Ga₃Al₃AsP₅ [No. 1] by PBE+D3+SOC => calculated band gap 1.49 eV
tantalum tetratelluride [No. 124] by PBEsol => volume 28.8 Å³ per atom [measured: TaTe4 (P4cc): volume 28.89 Å³/atom (diffraction)]
titanium orthosilicate [No. 113] by rigid-ion Morse (force field) => lowest optical phonon at the zone centre (negative if imaginary) 159.1 cm⁻¹
ordered Ru₂Ge₀.₅Sn₀.₅ [No. 174] by PBE => volume 15.7 Å³ per atom
ScSnSbTe₄, two-dimensional structure by r2SCAN (remark: doubtful) => electron affinity 3.90 eV
Na4SSe [P4/mmm], +1% biaxial strain in the (001) plane by PBEsol => lowest optical phonon at the zone centre (negative if imaginary) 113.5 cm⁻¹
α-germanium telluride, (112̄0) in-plane biaxial strain of -1% by PBEsol => strain normal to the (11-20) plane 0.446 %
stishovite (silica) [No. 136], 8 GPa by BLYP+D3 => mean electron mass 0.50 electron masses [measured: SiO2 (amorphous): electron mass 0.5 m_e (film, tunnelling effective mass, thermally grown thin oxide, Fowler-Nordheim tunnelling)]
10H-zinc sulfide, (101̄0) in-plane biaxial strain of +2% by PBE => energy relative to the unstrained cell 6.291 meV/atom, mean in-plane stress, positive in tension 2.455 GPa
WMoTa2S8 [P3m1], at 3 GPa by PBE+D3(BJ) => volume 17.2 Å³ per atom
MnNi₂In [No. 225] by PW91 => net moment 1.06 μB per atom [measured: saturation moment per atom 1.1 μB]
YLuIn2O6 [I-42m] by PBE => density 7.272 g/cm³, mean distance to the nearest neighbour 2.154 Å, lattice constant a 5.792 Å, lattice constant c 8.026 Å, mean distance from the In site to its 6 nearest neighbours 2.130 Å
ordered Ta₀.₅Nb₀.₅N [No. 43] by MACE-MPA-0 (machine-learned potential) => energy of formation -1.10 eV per atom
simple cubic Bi [Pm-3m] by LDA => density of states within about 0.2 eV of the Fermi level 0.562 states/eV per atom, mean Fermi velocity 16.55 10⁵ m/s
Hf₂Si₃C₅ [No. 156] by PET-OMAD-S+D3(BJ) (machine-learned potential) => volume 12.2 Å³ per atom
Nb₂TaMoP₄ [No. 187] by r2SCAN+rVV10 => calculated band gap 0.00 eV
SrCr2B2O7 [C2] by PBE+U => energy of formation -2.59 eV per atom
Sr₂GaSbO₆ [No. 87] by HSE06@PBE => calculated smallest direct gap 2.665 eV
HfMoN₂ [No. 174], uniaxial strain ε = +1% along [0001] by MACE-MPA-0 (machine-learned potential) => volume 12.0 Å³ per atom
MnCoNi2 [Pmmm] by r2SCAN => net moment 0.00 μB per atom
ordered W₀.₅Mo₀.₅CoAl₂ [No. 25], (001) in-plane biaxial strain of +1%, no out-of-plane cell relaxation by vdW-DF-cx (remark: not the ground state) => density of states within about 0.2 eV of the Fermi level 0.855 states/eV per atom, spin polarisation near the Fermi level 4.74 %, largest spin moment on one atom 0.740 μB
ordered Ga₀.₅Al₀.₅N [No. 31] by PET-OMAD-S (machine-learned potential) => volume 10.9 Å³ per atom
ordered Cs₀.₅Rb₀.₅H [No. 123] by r2SCAN => lowest optical phonon at the zone centre (negative if imaginary) 32.52 cm⁻¹
RuMoN₂ [No. 123] by MACE-MPA-0 (machine-learned potential) (remark: without LO-TO splitting) => top optical phonon 244 cm⁻¹